Simulation summary

With SOGGA, we obtain for Hg₈Te₃Se₅ (Cm) (remark: doubtful: it includes the strain energy of another functional's geometry) a formation energy of -0.1 eV/atom.
Calculations on elpasolite Cs₂KGaF₆ with HSE06+BSE yield a binding energy of the lowest direct exciton of 2.048 eV, an energy of the lowest bright exciton of 7.075 eV and a refractive index at 589 nm with excitons of 1.546.
With B3PW91, we obtain for BiAsTe (Pnma) a calculated band gap of 0.9 eV.
With r2SCAN meta-GGA, we obtain for NbV₂Ge₂Si₄ (Fmm2) a formation energy of -0.3 eV/atom.
Calculations on VBr₃ (C2/m) (no spin) with rVV10 yield a volume of 26 Å³/atom.
Calculations on Ge-III with GFN1-xTB (tight binding) yield a volume of 22 Å³/atom. In the lab, Ge (P43212) shows a volume of 20.45 Å³/atom (diffraction).
Calculations on VPt₂SSe₅ (P3m1) with rev-vdW-DF2 yield a net magnetic moment of 0.1 μB/atom.
With DFT-LDA, we obtain for Ba₂HfMoO₆ (Fm3̄m) a formation energy of -3.4 eV/atom.
Calculations on C₁₈H₈N₄O₂ (P2₁/c) (at 4 GPa) with rVV10 yield a lowest optical phonon at the zone centre (negative if imaginary) of 44.20 cm⁻¹.
Calculations on Mg₄SSe₂Te (R3m) with DFT (PBEsol) yield a mean electron effective mass of 0.20 m_e.
Calculations on GdNi4Ga2Al (R-3m) with SevenNet-0 (machine-learned potential) yield a bulk modulus of 108 GPa.
Calculations on FeB-type MnB (-1.5% uniaxial strain along [010]) with DFT (PBEsol) yield a volume of 8 Å³/atom. Measurements on unstrained MnB (Pnma) find a volume of 8.58 Å³/atom (diffraction).
Calculations on AgAlFBr₃ (P1) with BLYP (remark: doubtful: it includes the strain energy of another functional's geometry) yield a formation energy of -1.5 eV/atom.
Calculations on RuAuP (F4̄3m) with MS1 yield a volume of 15 Å³/atom.
Calculations on Ba₂SrCaS₄ (P2/m) with PET-MAD-S 1.6+D3(BJ) (machine-learned potential) yield a volume of 29 Å³/atom.
Calculations on chalcopyrite CdSiP₂ (-2.4% uniaxial strain along [110]) with r2SCAN meta-GGA yield a volume of 21 Å³/atom.
Calculations on Ti₂TaC (P6₃/mmc) with HSE06 hybrid DFT yield a volume of 14 Å³/atom.
Calculations on YSc₃Sb₃Te (Imma) with PET-OMat-S (machine-learned potential) yield a bulk modulus of 61 GPa.
With Stillinger-Weber (force field), we obtain for HgCdSSe (Cm) a volume of 26 Å³/atom.
Calculations on TiGe₂ (Pnma) with optB86b-vdW yield a calculated band gap of 0.0 eV. In experiments on TiGe2 (Fddd), the band gap is 0 eV (metallic, no gap).
Calculations on Ag₂SnSbS₄ (P2/m) with DFT (PBEsol) yield a volume of 20 Å³/atom.
With PET-MAD-S 1.6+D3(BJ) (machine-learned potential), we obtain for Ge3Cl8 (F-43c) (at 2 GPa) a volume of 26 Å³/atom.
Calculations on Pd₇Cu (I4/mmm) (on the lattice of Ag7Cu) with DFT (PBEsol) yield a mean distance to the nearest neighbour of 2.801 Å and a mean distance from the Pd site to its 12 nearest neighbours of 2.834 Å.
Calculations on Si₃O₄ (P2₁/c) with r2SCAN+rVV10 yield a calculated smallest direct gap of 0.469 eV.